Calculated properties

Ga3Al2P5 (space group R3m), at the lattice parameters of Ga3Al2As5 | DFT-PBEsol | hole effective mass m_h* harmonically averaged over directions: 0.202 m_0
Pb3ZrTi2O9 (space group Cmmm) | MACE-MPA-0 (machine-learned potential) | lowest q = 0 optical phonon frequency ν_opt (minus sign if imaginary): -187.3 cm^-1
Bi6S2Se3Te4 (space group Cm) | hybrid DFT (HSE06) | calculated lowest direct band-gap energy E_dir: 0.551 eV
SrAl2SnO6 (space group R3) | MACE-MPA-0 (machine-learned potential) | bulk modulus: 153 GPa
cubic perovskite potassium calcium trifluoride | DFT-PBEsol | lowest q = 0 optical phonon frequency ν_opt (minus sign if imaginary): -50.36 cm^-1
As (space group Im-3m), at 0.5 GPa | DFT-PBE | volume: 18.9 Å³ per atom; vs measured: As (R-3m) at ambient pressure: volume = 21.30 Å³/atom (4 K, diffraction)
Cu3SbSe4 (space group I-42m), +4.5% shear deformation between [110] and [001] | DFT-PBE | calculated bandgap: 0.00 eV; vs measured: unstrained Cu3SbSe4 (I-42m): band gap = 0.3 eV (polycrystal, Goldsmid-Sharp thermal gap from the measured Seebeck maximum)
Zn2PI (space group P3m1) | DFT (LDA) | hole effective mass m_h* harmonically averaged over directions: 0.247 m_0 | G_H: 17.04 GPa | VRH Young's modulus: 45.12 GPa | C11: 102.1 GPa | C12: 45.96 GPa
YbMn2Sb2 (space group P-3m1) | r²SCAN+rVV10 (remark: 4f levels left out; 4f moments left out) | largest on-site spin moment: 4.206 Bohr magnetons; vs measured: ordered moment = 3.6 μB (for Mn, give or take 0.1, by neutron diffraction)
AlIn4GaTe3Se3, two-dimensional (2D) nanosheet, -1.5% in-plane biaxial strain | HSE06@PBE (remark: doubtful) | CBM depth below vacuum: 3.45 eV
In3PAs2 (space group P3m1) | PBE0 | calculated lowest direct band-gap energy E_dir: 1.045 eV; vs measured: In3PAs2 (alloy, F-43m): band gap = 0.7 eV (0 K, transmission edge and photoluminescence)
AgPbAlAs2 (space group Pmmm) | PET-OMat-S (machine-learned potential) | bulk modulus: 43 GPa